Computed values

## GaTi4N2S in #187
MACE-MPA-0 (machine-learned potential) results
mean atomic volume: 12.6 A^3/atom

## Sr3NbSn2O9 (strontium niobium tin oxide) in #164
HISS results
remark: doubtful: the run may have ended in a false, metastable or unconverged electronic or spin state
DOS near EF (about ±0.4 eV): 0.169 states/eV per atom

## Ga2InBSb3P in #8, +1% biaxial strain in the (010) plane
PET-OMat-S (machine-learned potential) results
E_strain: 1.535 meV/atom
mean in-plane normal stress in the tension-positive convention: 0.970 GPa

## Hf2Te2Se5S3 in #1
r2SCAN+D3(BJ) results
mean atomic volume: 25.6 A^3/atom

## TeO2 in #5, at 1.5 GPa
BEEF-vdW results
mean atomic volume: 16.1 A^3/atom
measured: TeO2 (P41212) at ambient pressure: volume 14.66 Å³/atom (diffraction)

## Hf4Ge4SeS3 in #107
r2SCAN meta-GGA results
ω_max(Γ) of the simulation cell: 297.7 1/cm
ΔH_mix relative to HfGeSe (P4/nmm) and HfGeS (P4/nmm): 9.943 meV/atom

## Ba2AlNbO6 (barium aluminum niobium oxide) in #47, on the lattice of Pb2AlNbO6
M05-2X results
theoretical minimum direct band gap: 5.221 eV

## TiSi2C3 in #25
PET-OMAD-S (machine-learned potential) results
mean atomic volume: 11.2 A^3/atom

## MgAgAs-type PtTiGe, +1.5% biaxial strain in the (110) plane
r2SCAN meta-GGA results
theoretical density: 9.787 g/cc
⟨dNN⟩: 2.578 Å
min. Ge–1NN distance: 2.580 Å
longest Ge bond length in the first coordination shell: 2.603 Å
strain perpendicular to the (110) plane: -1.292 %

## CaAuNiGe2 (calcium gold nickel germanide) in #119
optB88-vdW results
DOS near EF (about ±0.2 eV): 0.549 states/eV per atom

## Cs2HfCl4Br2 in C2/m, +3% biaxial strain in the (100) plane
r2SCAN meta-GGA results
remark: without LO-TO splitting
top zone-centre optical mode: 304 1/cm

## MgBaSrPAs in #36
DFT (PBEsol) results
S-wave velocity of the polycrystalline material: 2.436 km/s
Debye temperature derived from elastic moduli: 262.9 K

## ZrSi2 in Cmcm, +3% uniaxial strain along [100], other dimensions held
DFT (PBEsol) results
remark: without LO-TO splitting
top zone-centre optical mode: 427 1/cm

## LaGe5 (lanthanum germanide) in #71
HSE06 hybrid DFT results
mean atomic volume: 21.0 A^3/atom

## post-perovskite MgSiO3, +3.38% shear strain between [010] and [100]
PET-OMat-S (machine-learned potential) results
E_strain: 1.727 meV/atom
shear stress τ: 1.954 GPa

## AlGa2BSb4 in #156, +2% biaxial strain in the (0001) plane, other dimensions held
r2SCAN meta-GGA results
⟨dNN⟩: 2.549 Å
min. Ga–1NN distance: 2.632 Å
longest Ga bond length in the first coordination shell: 2.675 Å